| crystal | space group | case | method | calculated band gap [eV] | experimental value |
|---|---|---|---|---|---|
| Ga4AlN2P3 | R3m | - | HSE06 | 0.0 | - |
| wurtzite CdTe | P63mc | uniaxial strain ε = +1% along [0001] | HSE06 | 1.5 | CdTe (P63mc): band gap = 1.47 eV (film, UV-Vis absorption) |